Calculated properties

rSCAN run on LAH (LiAlH4) (space group #215), +1.5% (110) biaxial strain finished: computed min. direct gap = 5.771 eV
DFT (PBE) run on iridium monosilicide (IrSi) (space group #198) finished: lowest q = 0 optical phonon frequency ν_opt (minus sign if imaginary) = 111.7 cm⁻¹
GFN1-xTB (tight binding) run on Mo4S7Se (space group Cm), +1.5% uniaxial strain along [010], other dimensions held (remark: doubtful: it relaxed to a cell whose proportions differ from the given one's by over 8%) finished: energy difference ΔE with respect to the unstrained lattice = 1.808 meV per atom, σ_uniaxial (tensile > 0) = 2.077 GPa
optB88-vdW run on SnGe2Te3 (space group #1), P1 chemical order, 50% hetero-pairs finished: heat of formation = -0.2 eV atom⁻¹
SCAN run on CdZn5O6 (space group Cm) (remark: doubtful: it includes the strain energy of another functional's geometry) finished: heat of formation = -1.5 eV atom⁻¹
PET-OMat-S (machine-learned potential) run on Mo4STe7 (space group Cm) (remark: doubtful: it includes the strain energy of another functional's geometry) finished: heat of formation = -0.3 eV atom⁻¹
DFT-LDA run on WMoS2Se2 (space group #187), uniaxial strain ε = +0.5% along [1-100] finished: computed VBM–CBM gap = 0.5 eV [expt.: WMoS2Se2 (alloy, P63/mmc): optical gap = 1.74 eV (nanostructure, UV-Vis absorbance)]
DFT (PBEsol) run on Al8NAs4Sb3 (space group #156), at 1.5 GPa finished: average volume per atom = 23 A^3/atom
PBE+D3(BJ) run on Zr2SeTe3 (space group #156), P3m1 chemical order, 20% hetero-pairs finished: average volume per atom = 28 A^3/atom
PBE+D3(BJ) run on PbSb4Te7 (space group #164) finished: heat of formation = -0.2 eV atom⁻¹
DFT (PBE) run on SnSi2O6 (space group #21) finished: heat of formation = -2.2 eV atom⁻¹
HSE06@PBE run on cubic zinc(II) sulfide, uniaxial strain ∥ [111]: +2%, transverse dimensions constant finished: computed VBM–CBM gap = 3.2 eV [expt.: unstrained ZnS (zinc-blende, F-43m): band gap = 3.67 eV (298 K, direct, optical absorption)]
r²SCAN+rVV10 run on Pt3PdGe2Si2 (space group #6), +0.75% (010) biaxial strain finished: density of states within about 0.2 eV of the Fermi energy = 0.252 states/eV per atom
DFT-LDA run on Lu2CH2 (space group I-4m2) finished: computed VBM–CBM gap = 0.5 eV
PET-OMat-S (machine-learned potential) run on FeCoPt2 (space group #65) finished: heat of formation = -0.2 eV atom⁻¹
r2SCAN meta-GGA run on Hf2Ti5IrSi8 (space group Pm), +1.2% biaxial strain in the (010) plane finished: average volume per atom = 15 A^3/atom
DFT (PBE) run on barium selenide (BaSe) (space group #225), lattice fixed to that of BaTe finished: isotropic shear modulus μ (Hill approximation) = 13.22 GPa, VRH Young's modulus = 30.58 GPa, stiffness matrix element C11 = 27.87 GPa, stiffness matrix element C12 = 8.31 GPa, stiffness matrix element C44 = 16.19 GPa
DFT (PBEsol) run on Cd3Se2Te (space group #186) finished: heat of formation = -0.5 eV atom⁻¹
DFT (PBEsol) run on NbWTe4 (space group #187), -1% (0001) biaxial strain finished: density of states within about 0.2 eV of the Fermi energy = 0.629 states/eV per atom
DFT (PBEsol) run on PbZr3O4F6 (space group Fm-3m) finished: a-axis lattice constant = 10.90 Å, ρ_calc = 6.756 g/cm³, average distance from each atom to its closest neighbor = 2.179 Å, shortest Pb–neighbor distance in the first coordination shell = 2.528 Å, longest Pb bond length in the first coordination shell = 2.528 Å
BLYP run on ZrRuC (space group #189) (remark: without LO-TO splitting) finished: highest Γ-point phonon frequency = 366 cm⁻¹
DFT (PBE) run on GaSe, sheet, +1% uniaxial strain along a shortest lattice vector, other dimensions held finished: ionization potential (IP) = 5.8 eV
DFT (PBE) run on Cr5Te8 (space group #164), at 2 GPa finished: magnetic moment per atom = 1.1 μB/atom [expt.: CrTe1.6 (alloy, C2/m) at ambient pressure: saturation moment per atom = 0.9231 μB (saturation magnetization)]
DFT (PBE) run on diphosphorus trioxide (P2O3), ultrathin sheet finished: ionization potential (IP) = 6.5 eV
DFT (PBE) run on In2GeSnO7 (space group #8) (remark: doubtful) finished: orientationally averaged effective hole mass (harmonic average) = 2.277 m_0
HSE06@PBE run on SiGe3C4 (space group #215), biaxially strained by +3% in the (111) plane, cell otherwise fixed finished: computed min. direct gap = 2.355 eV
r2SCAN meta-GGA run on Ta2CO (space group P-6m2) finished: computed VBM–CBM gap = 0.0 eV
SevenNet-0 (machine-learned potential) run on HfZrGeTiO8 (space group #82) (remark: without LO-TO splitting) finished: highest Γ-point phonon frequency = 727 cm⁻¹
GW (G0W0@PBEsol) run on BaSrTiHfO6 (space group I-4), +2% biaxial strain in the (110) plane finished: computed min. direct gap = 4.202 eV
PET-OMat-S+D3(BJ) (machine-learned potential) run on Be2SbI (space group P3m1) finished: heat of formation = 0.1 eV atom⁻¹
r2SCAN meta-GGA run on β-germanium monotelluride finished: Poisson's ratio νH in the Hill approximation = 0.162, longitudinal acoustic velocity (polycrystalline average) = 4.253 km s⁻¹, speed of sound (shear waves, polycrystal) = 2.700 km s⁻¹, elastic Debye temperature θD = 296.2 K [expt.: GeTe (R3m): Poisson's ratio = 0.27 (resonant ultrasound spectroscopy at room temperature), longitudinal speed of sound = 3.3 km/s (polycrystal, resonant ultrasound spectroscopy), transverse speed of sound = 1.74 km/s (polycrystal, 300 K, resonant ultrasound), Debye temperature = 166 K (calorimetric, from liquid-helium-range heat capacity)]
MACE-MPA-0 (machine-learned potential) run on cadmium telluride (CdTe) (remark: without LO-TO splitting) finished: highest Γ-point phonon frequency = 124 cm⁻¹ [expt.: highest zone-centre phonon = 141 cm⁻¹ (Raman scattering)]